Simulation summary

(101)-oriented tetragonal RuNiSi<sub>4</sub> surface in P4/mmm, No. 123, 12.8 Å thick film
functional: PBE
N(E) within ~0.2 eV of E<sub>F</sub>: 0.353 states/eV per atom

CoAl7 in C2/m, (010) surface, 4.3 Å film
functional: PBEsol
work function: 4.3 eV

WSiC2 in P3m1, Bi substituting for Si (site 1 of 2), 1 in 8
functional: PBEsol
N(E) within ~0.4 eV of E<sub>F</sub>: 0.311 states/eV per atom

cubic Li<sub>3</sub>Bi, neutral Li vacancy (next to 4 Bi and 4 Li), 32-atom simulation cell, Li-rich chemical potentials
functional: PBEsol
remark: doubtful
E<sub>f</sub>: 1.1 eV

W2MoS6 in Cm, sheet, 2 layers
functional: HSE06@PBE
calculated smallest direct gap: 2.257 eV

trigonal Ba<sub>3</sub>Sn<sub>2</sub>RuO<sub>9</sub> in P-3m1, No. 164
functional: PBEsol
calculated band gap E<sub>g</sub>: 0.0 eV

(11-20)-oriented trigonal Ga<sub>2</sub>AlPAs<sub>2</sub> surface in P3m1, No. 156, 7.9 Å thick film
functional: PBE+D3(BJ)
valence band maximum below the vacuum level: 5.2 eV

In4Br3Cl in Cm
functional: r2SCAN
heat of formation: -0.9 eV atom⁻¹

trigonal WPN in P3m1, No. 156
functional: RPBE
cell volume per atom: 13 Å³ per atom

monoclinic Ga<sub>3</sub>Se<sub>2</sub>S in Cm, No. 8, freestanding sheet, number of layers: 2
functional: HSE06@PBE
calculated band gap E<sub>g</sub>: 2.4 eV

LaIrSi3 in I4mm, Ag substituting for Ir, 1 in 5
functional: PBEsol
N(E) within ~0.4 eV of E<sub>F</sub>: 0.335 states/eV per atom

rutile NiF<sub>2</sub>, Cr atom occupying a Ni lattice site, 1 in every 8 substituted
functional: PBEsol
remark: not the ground state; doubtful
energy of substitution: -2.2 eV

Nb2WCrN2 in P4mm
functional: PBE
N(E) within ~0.2 eV of E<sub>F</sub>: 0.327 states/eV per atom
G<sub>VRH</sub>: 166.8 GPa
isotropic Young's modulus in the Voigt–Reuss–Hill (VRH) scheme: 420.8 GPa
elastic constant C<sub>11</sub>: 533.3 GPa
elastic constant C<sub>12</sub>: 224.6 GPa
elastic constant C<sub>13</sub>: 155.5 GPa

CrPS4 in C2/m
functional: rev-vdW-DF2
maximum local spin moment: 2.773 μB
experiment: ordered moment = 2.8 μB (for Cr, 3 K, neutron powder diffraction)

monoclinic InGa<sub>3</sub>O<sub>6</sub> in Cm, No. 8, P atom occupying an O lattice site (site 6 of 6), 1 in every 18 substituted
functional: PBE
total spin magnetic moment of the cell: 1 μB
maximum local spin moment: 0.334 μB

tetragonal BaZn<sub>2</sub>P<sub>2</sub> in I4/mmm, No. 139
functional: r2SCAN
heat of formation: -0.8 eV atom⁻¹